First-principles data

Experiment gives Ta2B (I4/mcm) a volume of 13.56 Å³/atom (diffraction). According to r2SCAN meta-GGA, Ta2B (tantalum boride) in I4/mcm has an atomic volume of 14 Å^3/atom.